* CuPdZnGa in F4̄3m, no. 216: r2SCAN density of states within about 0.2 eV of the Fermi level 0.265 states/eV per atom, mean Fermi velocity 12.20 10⁵ m/s, Drude plasma energy (mean over directions) 8.832 eV, resistivity times mean free path, ρλ (mean over directions) 7.754 10⁻¹⁶ Ω m²
* SnPbSeTe in Pmc2₁, no. 26: r2SCAN+rVV10 volume 30.4 Å³ per atom
* In2PSb in R3m: r2SCAN (remark: without LO-TO splitting) top optical phonon 310 cm⁻¹
* TiNbGa₆ in P4/mmm, no. 123, keeping the TiNbAl₆ lattice: PBEsol resistivity from phonons at 300 K (in the basal plane) 20.27 μΩ cm, resistivity from phonons at 300 K (along c) 24.34 μΩ cm, electron-phonon coupling constant λ 0.155, electrons' mean free path at 300 K 13.01 nm
* CdHg3Se3Te in R3m: LDA theoretical band gap 0.00 eV
* ZrV2C2 in R-3m: PBEsol volume 11.6 Å³ per atom
* Lu2Zr2Se7 in Fd-3m: SevenNet-l3i5 (machine-learned potential) (remark: without LO-TO splitting) top optical phonon 245 cm⁻¹
* MgZn₅O₆ in P3̄m1, no. 164, +1% [0001] uniaxial strain: HSE06+BSE refractive index at 589 nm with excitons 2.104
* ScBiSbInO₆ in R3, no. 146, at a pressure of 6 GPa: PBEsol volume 13.1 Å³ per atom
* ScLiSe₂ in P3̄m1, no. 164: HSE06 density 4.241 g/cm³, mean distance to the nearest neighbour 2.724 Å, lattice constant a 3.818 Å, lattice constant c 6.507 Å, mean distance from the Li site to its 6 nearest neighbours 2.773 Å
* ordered Sc₀.₆₂₅Al₀.₃₇₅N in Pmmm, no. 47: r2SCAN hole mass (harmonic mean over directions) 0.351 m_e
* Zn2SiO4-III in Pnma: HSE06 lattice constant a 10.35 Å, lattice constant b 6.682 Å, lattice constant c 5.099 Å, density 4.200 g/cm³, mean distance to the nearest neighbour 1.725 Å, shortest distance from O to its first shell of neighbours 1.627 Å [experiment: a = 10.29, b = 6.671, c = 5.069 Å (synchrotron powder XRD, on the paper's own axes); Zn2SiO4 (willemite, R-3): density = 3.9 g/cm³]